Computed values

crystal & space group & case & observed & functional & remark & result \\
\hline
cubic Na3PSe4 & I-43m & - & - & PET-OMAD-S (machine-learned potential) & - & volume 23.6 Å³/atom \\
CrFeBAs & Pmn2_1, No. 31 & - & - & PET-OMat-S (machine-learned potential) & - & lowest optical phonon at the zone centre (negative if imaginary) 120.4 cm⁻¹ \\
zinc metastannate & R32, No. 155 & at 5 GPa & ZnSnO3 (R-3) at ambient pressure: optical gap 3.7 eV (at an unstated temperature, by optical absorption) & r2SCAN meta-GGA & - & calculated band gap 1.92 eV \\
YAg2B2C & I4/mmm, No. 139 & - & - & PET-OMat-S (machine-learned potential) & - & bulk modulus 129 GPa \\
YLuSi2O7 & C2, No. 5 & - & - & DFT (PBE) & doubtful: it includes the strain energy of another functional's geometry & formation energy -3.25 eV/atom \\
LiHgP & F-43m & +1% biaxial strain in the (111) plane & - & r2SCAN+D3(BJ) & - & energy relative to the unstrained cell 1.467 meV/atom; mean in-plane stress, positive in tension 1.266 GPa \\
Mo3ReS4Se4 & P-6m2, No. 187 & biaxially strained by +2% in the (0001) plane, cell otherwise fixed & - & PBE+D3(BJ) & - & calculated band gap 0.00 eV \\
Co2Ni2Cu4Al7 & P3m1, No. 156 & - & - & MACE-MPA-0 (machine-learned potential) & - & bulk modulus 121 GPa \\
2H-silicon carbide & - & - & volume 10.34 Å³/atom (diffraction) & r2SCAN meta-GGA & - & volume 10.3 Å³/atom \\
Ag3PO4 & P-43n & - & formation enthalpy -988.31 kJ/mol, or -1.2804 eV/atom & SevenNet-l3i5 (machine-learned potential) & - & formation energy -1.07 eV/atom \\
Ta6V4Au5 & P4_2/mnm, No. 136 & - & - & DFT (PBE) & - & volume 16.8 Å³/atom \\
ThRh2Si2 & I4/mmm, No. 139 & +1.2% biaxial strain parallel to (100) & - & r2SCAN meta-GGA & - & calculated band gap 0.00 eV \\
NbW3CrN5 & P3m1 & - & - & PET-OMat-S (machine-learned potential) & - & lowest optical phonon at the zone centre (negative if imaginary) -35.91 cm⁻¹ \\
GeBiSbSe4 & I-4m2, No. 119 & - & - & PET-OMat-S (machine-learned potential) & - & formation energy -0.18 eV/atom \\
EuRhTl & Pnma & - & - & PBE+U & - & volume 24.4 Å³/atom \\
InAuO & Cmme, No. 67 & - & - & DFT (PBEsol) & - & volume 19.6 Å³/atom \\